Computed values

| compound | space group | theory | average volume per atom [Å^3/atom] | expt. |
|---|---|---|---|---|
| chalcopyrite MgP₂Si | I4̄2d | r2SCAN meta-GGA | 21 | volume = 20.65 Å³/atom (diffraction) |
| AgNaSe₂Sn | Pmn2₁ | HSEsol | 23 | - |
| KPPb | P6₃mc | r2SCAN+rVV10 | 31 | - |
| Cu₂LaSi₂ | I4/mmm | r2SCAN meta-GGA | 17 | - |
| Mn₂O₄Pd | P2₁/c | r2SCAN+rVV10 | 10 | - |
| FeKS₂ | I4̄2d | GGA-PBE | 26 | FeKS2 (C2/c): volume = 24.80 Å³/atom (diffraction) |
| Co₂FeHf₂Si | Cmcm | r2SCAN meta-GGA | 14 | - |
| MoN₃Y | Pnma | r2SCAN meta-GGA | 15 | - |
| Cu3FeO4 | P21/m | r2SCAN meta-GGA | 11 | - |
| Ge₂LiScZn₂ | P3̄m1 | r2SCAN meta-GGA | 16 | - |
| AuC₄FeK₂N₄ | P2/m | r2SCAN meta-GGA | 20 | - |
| F₄Pb | I4̄2m | r2SCAN meta-GGA | 12 | F4Pb (I4/mmm): volume = 14.48 Å³/atom (diffraction) |
| Sc2Cr4Al3C3 | C2/m | r2SCAN meta-GGA | 13 | - |
| AlBeLa | P6̄m2 | r2SCAN meta-GGA | 23 | - |
| AgF₄In | P2₁/c | r2SCAN meta-GGA | 15 | - |
| GeLaRh | P4/nmm | GGA-PBE | 22 | - |
| BrClK₂ | R3m | HSEsol | 33 | - |
| TlFeSe2 | C2/m | r2SCAN meta-GGA | 27 | volume = 25.75 Å³/atom (diffraction) |
| Cr₅F₁₃ | C2/m | HSE06 hybrid DFT | 13 | - |
| La₂O₂S₃Sn | C2/m | GGA-PBE | 23 | - |
| Ge₂Nb₂Ru₃ | R3m | GGA-PBE | 16 | - |
| AmBa₂O₆Zr | P4/mmm | r2SCAN meta-GGA | 16 | - |
| ZnAlF5 | Immm | r2SCAN meta-GGA | 11 | - |
| GdAlWO6 | P-31c | r2SCAN+U | 12 | - |